First-principles data

formula & space group & case & functional & remark & theoretical band gap [eV] & experiment \\
\hline
K$_{3}$LiMo$_{3}$Se$_{5}$ & #2 & - & r2SCAN meta-GGA & - & 0.7 & - \\
Ni11CuSn2Te2Se2 & P4mm & - & r2SCAN meta-GGA & - & 0.0 & - \\
BiAlSe$_{3}$ & #40 & - & HSE06 hybrid DFT & - & 2.2 & - \\
Na$_{2}$PdC$_{2}$ & #164 & - & HSE06 hybrid DFT & - & 1.5 & smallest direct gap 2.09 eV (powder, diffuse reflectance) \\
Hf4ZrN5 & I4/m & - & r2SCAN meta-GGA & - & 0.0 & - \\
RuGe$_{20}$Te$_{2}$ & #164 & - & r2SCAN+rVV10 & without spin-orbit coupling & 0.1 & - \\
Cs2Pd4In3Ge2 & P-3m1 & no spin & r2SCAN+rVV10 & - & 0.0 & - \\
TiO$_{2}$ & #60 & - & r2SCAN meta-GGA & - & 2.5 & TiO2 (phase not stated): band gap 3.0 eV (298 K) \\
KGdN$_{2}$H$_{2}$ & #166 & - & HSE06 hybrid DFT & - & 2.8 & - \\
Ag$_{22}$Cu$_{8}$TiTa$_{8}$MoTe$_{36}$Se$_{4}$ & #81 & - & HSE06 hybrid DFT & - & 1.0 & - \\
eulytite (Bi$_{4}$Si$_{3}$O$_{12}$) & - & - & DD-r2SCANH with spin-orbit coupling & - & 5.8 & optical gap 4.35 eV (single crystal, transmission cut-off wavelength) \\
AcWN$_{3}$ & #161 & - & HSE06 hybrid DFT & - & 1.9 & - \\
Pb2Hf2Ge11O30 & P-31m & - & HSE06 hybrid DFT & - & 2.5 & - \\
Lu$_{2}$IrO$_{6}$ & #136 & - & r2SCAN meta-GGA & - & 0.4 & - \\
Mg$_{2}$Zr$_{5}$N$_{8}$ & #22 & - & r2SCAN meta-GGA & - & 0.9 & - \\
RbSrCl3 & Pnma, orthorhombic & - & HSE06 hybrid DFT & - & 6.7 & - \\
Zn$_{15}$PdTe$_{15}$ & #31 & - & r2SCAN meta-GGA & - & 1.1 & - \\
Pt$_{2}$AgB & #194 & - & r2SCAN meta-GGA & - & 0.0 & - \\
NaCl-type BaO & - & - & r2SCAN meta-GGA & - & 2.4 & band gap 3.98 eV (NaCl structure, 2 K, direct, at X) \\
LiBa$_{2}$AgSe$_{2}$F$_{2}$ & #115 & - & HSE06 hybrid DFT & - & 3.0 & - \\
In3TaTe4 & Pnma & - & r2SCAN+rVV10 & - & 1.1 & - \\
CoAlO$_{3}$ & #148 & - & DD-r2SCANH & - & 4.9 & - \\
Ba3PtO4 & Cmm2 & - & HSEsol & - & 1.2 & - \\
LaYN$_{2}$ & #33 & - & r2SCAN meta-GGA & - & 2.2 & - \\